According to GGA-PBEsol, Pb5Ge2Si5 (P3m1) has a N(E) within ~0.4 eV of E_F of 0.334 states/eV per atom.

At the LAK level, TiRu3O8 (No. 71) (+0.8% biaxial strain in the (001) plane) shows a N(E) within ~0.4 eV of E_F of 0.625 states/eV per atom.

According to r2SCAN meta-GGA, HfTi2V3N6 (No. 12) (+2% uniaxial strain along [001]) has a N(E) within ~0.4 eV of E_F of 0.543 states/eV per atom, a strain-induced change in total energy of 5.024 meV atom⁻¹ and a σ (uniaxial, tension positive) of 8.005 GPa.

At the rev-vdW-DF2 level, Zr4AlC3 (No. 194) shows a N(E) within ~0.4 eV of E_F of 0.266 states/eV per atom.

According to TPSS, ScBP2 (No. 38) has a N(E) within ~0.4 eV of E_F of 0.210 states/eV per atom.

According to SCAN, Al6N5P (No. 156) (on the lattice of Ga6N5P) has a N(E) within ~0.4 eV of E_F of 0.039 states/eV per atom.

At the SCAN level, Y166 (No. 191) (-1.2% uniaxial strain along [0001]) shows a N(E) within ~0.4 eV of E_F of 0.714 states/eV per atom, a spin polarization ratio near the Fermi energy of -34.00 % and a maximum spin magnetic moment on a single atom of 3.139 μ_B. Experimentally, unstrained YMn6Sn6 (P6/mmm) has an ordered moment of 2.25 μB (for Mn, 2 K, neutron diffraction).

At the rSCAN level, TaNbN2 (P-6) (remark: doubtful) shows a N(E) within ~0.4 eV of E_F of 0.116 states/eV per atom.

According to GGA-PBE, GeCTe4 (C2) (at 2 GPa) has a N(E) within ~0.4 eV of E_F of 0.383 states/eV per atom.

At the optB88-vdW level, Hf2Zr3Ti3Si8 (Pmm2) (at 12 GPa) shows a N(E) within ~0.4 eV of E_F of 0.501 states/eV per atom.

At the r2SCAN meta-GGA level, Co3Ni2Si10 (C2/m) shows a N(E) within ~0.4 eV of E_F of 0.197 states/eV per atom.

According to PBE+D3(BJ), NbWMo2S8 (No. 156) (+2.25% biaxial strain in the (0001) plane, other dimensions held) (remark: doubtful: the average over energy may be far from the value at the Fermi level itself, and can even change the other way) has a N(E) within ~0.4 eV of E_F of 0.193 states/eV per atom.